DFT results

* AlNbO6Pb2 (P4/mmm), biaxially strained by +2% in the (001) plane: GGA-PBE volume 12.8 Å³/atom
* GaKMg2 (F-43m): GGA-PBEsol (remark: doubtful) volume 25.3 Å³/atom
* C3Ta2Zr (P-3m1), under uniaxial strain of +2.4% in the [0001] direction: r2SCAN+SOC volume 11.8 Å³/atom
* theta-aluminum oxide (C2/m), under uniaxial strain of +1% in the [001] direction: GGA-PBEsol volume 9.5 Å³/atom; vs expt.: unstrained Al2O3 (C2/m): volume 9.37 Å³/atom (diffraction)
* C3Ge2Sn5 (Imm2): GGA-PBE volume 20.9 Å³/atom
* Mo3Te8W (Imm2), under uniaxial strain of +1% in the [001] direction: rev-vdW-DF2 volume 25.5 Å³/atom
* AlGa2P4Y (Pm): MACE-MPA-0 (machine-learned potential) volume 23.0 Å³/atom
* VSnSSe3 (P3m1): rev-vdW-DF2 volume 22.5 Å³/atom
* CuGaO8W2 (P2): MACE-MPA-0 (machine-learned potential) volume 11.4 Å³/atom
* GaInN2 (P3m1), biaxially strained by +1.5% in the (11-20) plane: GGA-PBE volume 14.2 Å³/atom
* GeO4Si (Cmmm): SevenNet-0 (machine-learned potential) volume 8.9 Å³/atom
* MoW (Cmme), biaxially strained by -0.75% in the (001) plane: EAM (force field) volume 15.6 Å³/atom